Simulation summary

At the optPBE-vdW level, Ta5W [C2/m] shows a near-Fermi-level density of states (DOS, window half-width ≈ 0.4 eV) of 1.179 states/eV per atom. At the r2SCAN level, ScIn3Se6 [#146] (remark: without LO-TO splitting) shows an ω_max(Γ) of 227 1/cm. At the RS-DDH level, rubidium hydrosulfide (RbHS) [#11] (-0.75% biaxial strain in the (010) plane) shows a calculated min. direct gap of 5.839 eV. At the r2SCAN level, SrCo2O3 [Cmmm] shows a formation enthalpy of -1.64 eV atom⁻¹. According to r2SCAN, TiIr7 [#225] (-1% biaxial strain in the (001) plane) (remark: without LO-TO splitting) has an ω_max(Γ) of 221 1/cm. According to HSE06, CsMg4PAs2 [#123] (-1% biaxial strain in the (100) plane) (remark: without LO-TO splitting) has an ω_max(Γ) of 327 1/cm. According to EAM (force field), ω-tantalum has a frequency of the lowest Γ-point optical mode (negative values denote imaginary frequencies) of -104.8 1/cm. At the r2SCAN+rVV10 level, Be3Zn2S5 [#160] shows a mean atomic volume of 16.3 Å³ per atom. According to r2SCAN, MnRh2Ga [#225] (remark: without LO-TO splitting) has an ω_max(Γ) of 244 1/cm. At the r2SCAN level, TiRhPdAg [#47] (on the lattice of ZrRhPdAg) shows a near-Fermi-level density of states (DOS, window half-width ≈ 0.2 eV) of 0.380 states/eV per atom and a mean Fermi speed of 2.780 10⁵ m/s. According to CHGNet 0.3.0 (machine-learned potential), BaCrF6 [R-3m] (at 12 GPa) (remark: without LO-TO splitting) has an ω_max(Γ) of 555 1/cm. At the PET-OMat-S (machine-learned potential) level, Ti3Si [#63] shows a mean atomic volume of 15.6 Å³ per atom. At the B3PW91 level, ordered Ba0.5Sr0.5Te [#123] (at 2 GPa) shows a calculated band gap Eg of 2.66 eV. According to optB88-vdW, TaV2Si6 [#21] has a calculated band gap Eg of 0.00 eV. According to HSE06, HfZr2N3 [P-6m2] has a calculated band gap Eg of 0.00 eV. According to SevenNet-0 (machine-learned potential), PdNi2Cd3 [#123] has a mean atomic volume of 16.0 Å³ per atom. At the PBEsol level, ZnCd2STe2 [#119] shows a mean atomic volume of 28.8 Å³ per atom. According to PET-MAD-S 1.6 (machine-learned potential), cubic boron antimonide has a mean κ_lat (T = 300 K) of 354.8 W m⁻¹ K⁻¹ and an average lattice thermal conductivity of the isotopically pure crystal at 300 K of 630.9 W m⁻¹ K⁻¹. According to r2SCAN+D3(BJ), Zr2PtS4Se2 [#156] has a hole effective mass (harmonic mean over directions) of 1.418 m_e. At the r2SCAN level, yttrium borate (YBO3) [#62] shows a frequency of the lowest Γ-point optical mode (negative values denote imaginary frequencies) of -564.5 1/cm, an average electronic part of the relative permittivity of 3.675 and a static refractive index n(0) averaged over directions of 1.917. According to r2SCAN+rVV10, quaternary Heusler MnCoNiAl has a mean atomic volume of 11.7 Å³ per atom. According to SevenNet-l3i5 (machine-learned potential), Cs2Rb4OTe2 [#12] has a formation enthalpy of -1.02 eV atom⁻¹. At the MS-B86bl level, Mg4Au3Ga [#123] (remark: doubtful: it includes the strain energy of another functional's geometry) shows a formation enthalpy of -0.54 eV atom⁻¹. According to mTASK, InAl3P2Sb2 [R3m] has an average electron effective mass of 0.19 m_e. At the DD-PBE0 level, Na2CdHfSe2Te2 [#42] shows a calculated min. direct gap of 2.388 eV. At the r2SCAN+SOC level, Fr2ZnCdI6 [#164] (on the lattice of Fr2MgZnI6) shows a calculated min. direct gap of 2.185 eV. According to r2SCAN, WMoRuPt [#47] has a formation enthalpy of -0.18 eV atom⁻¹. At the LAK level, AgAlSeS [#9] shows a mean atomic volume of 23.9 Å³ per atom. At the r2SCAN+D3(BJ) level, Bi2N [R-3m] (remark: without LO-TO splitting) shows an ω_max(Γ) of 127 1/cm. According to LDA, L21 FeCo2Ge has a formation enthalpy of -0.18 eV atom⁻¹. Experiment gives FeCo2Ge (Fm-3m) a formation enthalpy of -46.39 kJ/mol, or -0.1202 eV/atom (powder, 298 K, high-temperature direct synthesis calorimetry). At the HSE06+D3(BJ) level, YSc3S6 [#8] shows a bulk modulus K of 47 GPa. According to LDA, alpha-PbO2-type tin dioxide (remark: without LO-TO splitting) has an ω_max(Γ) of 744 1/cm. Experimentally, SnO2 (rutile, P42/mnm) has a highest zone-centre phonon of 776 cm⁻¹ (B2g Raman).